Simulation summary

ordered Sn$_{0.5}$Si$_{0.125}$Ge$_{0.375}$ (Cm, No. 8) (-1.5% biaxial strain in the (001) plane) was studied in PBEsol, where its density of states within about 0.2 eV of the Fermi energy equals 0.108 states/eV per atom, its strain energy equals 4.327 meV/atom and its mean in-plane stress σ$_{∥}$ (positive = tensile) equals -1.556 GPa.

Within PBE, CaTiO$_{3}$ (P4mm, No. 99) is found to have a ρ of 3.541 g/cm3, a mean nearest-neighbour distance of 1.962 Å, a unit cell dimension a of 3.770 Å, a length of lattice vector c of 4.487 Å and a mean distance d$_{avg}$ of the 4 nearest atoms from the Ca site of 2.367 Å. In the lab, CaTiO3 (orthorhombic perovskite, Pnma) shows a density of 4.03 g/cm³ (from X-ray cell).

Within AM05, Al6Se7 (P21/m) (remark: doubtful: it includes the strain energy of another functional's geometry) is found to have an E$_{f}$ of -0.60 eV atom⁻¹.

A sheet of In2Te3 was studied in HSE06+D3(BJ), where its calculated smallest valence-to-conduction band gap at the same k-point equals 1.441 eV.

TiSiO4 (Cmmm) (+1.5% biaxial strain in the (001) plane) was studied in GW (G0W0@PBE), where its calculated electronic band gap equals 2.77 eV.

ordered Si$_{0.5}$Ge$_{0.5}$ (R$\bar{3}$m, No. 166) (+3% uniaxial strain along [11-20]) was studied in HSE06@PBE, where its calculated smallest valence-to-conduction band gap at the same k-point equals 0.788 eV.

A free-standing 2D crystal of WSSe (-1.2% biaxial strain in its plane) was studied in PBEsol, where its strain energy equals 4.793 meV/atom and its avg. in-plane σ$_{2D}$ (tension > 0) equals -2.124 N/m.

Within SevenNet-l3i5+D3(BJ) (machine-learned potential), ordered MoS$_{0.25}$Se$_{1.75}$ (P3m1, No. 156) (-1.6% biaxial strain in the (0001) plane) is found to have a V/N of 19.2 Å3/atom.

zinc-blende GaN (at 4 GPa) was studied in HSE06@PBE, where its calculated smallest valence-to-conduction band gap at the same k-point equals 3.184 eV. In the lab, GaN (zincblende, F-43m) at ambient pressure shows a band gap of 3.3 eV (0 K).

tetragonal BaTiO3 (P4mm) (+1.5% biaxial strain in the (100) plane) was studied in LAK, where its calculated electronic band gap equals 2.23 eV. In the lab, unstrained BaTiO3 (P4mm) shows a band gap of 3.3 eV.

rock-salt MnTe (Fm$\bar{3}$m, No. 225) was studied in PBE (remark: not the ground state), where its C12 equals 15.25 GPa, its C44 equals 22.29 GPa, its maximum atom-resolved spin moment equals 4.094 μ_B, its Poisson's ratio (Voigt–Reuss–Hill average) equals 0.228, its longitudinal sound velocity v$_{l}$ (polycrystalline) equals 3.573 km/s and its v$_{t}$ (polycrystal) equals 2.122 km/s. Measurements on MnTe (hexagonal NiAs type, P63/mmc) find an ordered moment of 4.8 μB (for Mn, neutron diffraction). Measurements on MnTe (hexagonal, P63/mmc) find a longitudinal speed of sound of 3.42 km/s (82 K, in 40 kOe magnetic field) and a transverse speed of sound of 1.73 km/s (321 K, in 40 kOe magnetic field).

Mg2VO4 (Fd-3m) (spins ferromagnetic) was studied in LAK, where its net magnetic moment μ equals 0.14 μ_B/atom.

ZrNbSi$_{2}$ (Pmmm, No. 47) was studied in PBE, where its E$_{f}$ equals -0.43 eV atom⁻¹.

Y$_{2}$ScGaN$_{4}$ (P2/m, No. 10) was studied in GW (G0W0@PBE), where its calculated smallest valence-to-conduction band gap at the same k-point equals 1.064 eV.

NaLuSe$_{2}$ (R$\bar{3}$m, No. 166) was studied in PET-MAD-S 1.6 (machine-learned potential), where its V/N equals 24.4 Å3/atom.

Within MACE-MPA-0 (machine-learned potential), BaPbSn$_{2}$O$_{6}$ (Pmm2, No. 25) is found to have a compression modulus of 119 GPa.

Within PBE, Ca$_{2}$Pb$_{3}$SnSb$_{2}$ (P$\bar{4}$m2, No. 115) is found to have a calculated electronic band gap of 0.00 eV.

Within PBEsol, ZnSiN$_{2}$ (P$\bar{6}$m2, No. 187) (remark: doubtful) is found to have a density of states within about 0.2 eV of the Fermi energy of 0.091 states/eV per atom.

Within PET-OMat-S (machine-learned potential), ordered Zr$_{0.4}$Ti$_{0.6}$N (R$\bar{3}$m, No. 166) (at 4.5 GPa) is found to have a V/N of 10.5 Å3/atom.

Within MACE-MPA-0+D3(BJ) (machine-learned potential), Zr$_{2}$TiS$_{3}$Se$_{3}$ (P3m1, No. 156) (remark: without LO-TO splitting) is found to have a highest-frequency Γ mode without LO–TO splitting of 324 cm^-1.

AgBi$_{2}$ (I4/mmm, No. 139) (on the lattice of AgIn2) was studied in PBEsol, where its density of states within about 0.2 eV of the Fermi energy equals 0.445 states/eV per atom and its average electron speed at the Fermi level equals 10.85 10⁵ m/s.

Within PBE+D3(BJ), a free-standing 2D crystal of GaTe (+0.75% biaxial strain in its plane) (remark: without LO-TO splitting) is found to have a highest-frequency Γ mode without LO–TO splitting of 280 cm^-1.

A free-standing 2D crystal of ordered Sn$_{0.5}$Ge$_{0.5}$S was studied in LDA, where its electron affinity χ equals 4.14 eV.

TiPdSi$_{2}$ (P4/mmm, No. 123) was studied in PBE, where its E$_{f}$ equals -0.50 eV atom⁻¹.

Within PBEsol, ordered AlAs$_{0.5}$Sb$_{0.5}$ (R3m, No. 160) (-1% uniaxial strain along [11-20]) is found to have a V/N of 25.9 Å3/atom.

Within PBEsol, a sheet of Sn2SO is found to have a unit cell dimension a of 3.613 Å, a unit-cell parameter b of 4.370 Å, a mean nearest-neighbour distance of 2.262 Å, a vertical height h between the lowest and highest atoms of 2.774 Å, a shortest bond length from S to its first coordination sphere of 2.568 Å and a d$_{max}$ from S to its first coordination shell of 2.616 Å.

Within PBE, Cs$_{2}$Pb$_{2}$Cl$_{3}$I$_{3}$ (Pmm2, No. 25) is found to have a unit cell dimension a of 6.054 Å, a unit-cell parameter b of 8.558 Å, a length of lattice vector c of 8.718 Å, a ρ of 4.291 g/cm3, a mean nearest-neighbour distance of 3.126 Å and a shortest bond length from I to its first coordination sphere of 3.096 Å.

CoHf$_{2}$ (Fm$\bar{3}$m, No. 225) was studied in PBEsol, where its compression modulus equals 136 GPa.

Within PBE, a free-standing 2D crystal of ordered FeS$_{0.5}$Se$_{0.5}$ (remark: doubtful: the k-mesh, or the interpolation on it, may be too coarse) is found to have a work function Φ of 4.52 eV.

FeSi-type RuSi (P2$_{1}$3, No. 198) (+3% uniaxial strain along [111], other dimensions held) was studied in HSE06@PBE (remark: doubtful: the step to a band edge, which was taken from another method's bands, may not hold here), where its calculated electronic band gap equals 0.29 eV. Experiment gives unstrained RuSi (P213) a band gap of 0.26 eV (electrical transport).

Within PBE, HfWN2 (P3m1) is found to have a ρ of 12.18 g/cm3, a mean nearest-neighbour distance of 2.013 Å, a unit cell dimension a of 3.173 Å and a length of lattice vector c of 6.106 Å.

PbSiAs$_{2}$ (R3m, No. 160) was studied in PBE+D3(BJ), where its E$_{f}$ equals 0.16 eV atom⁻¹.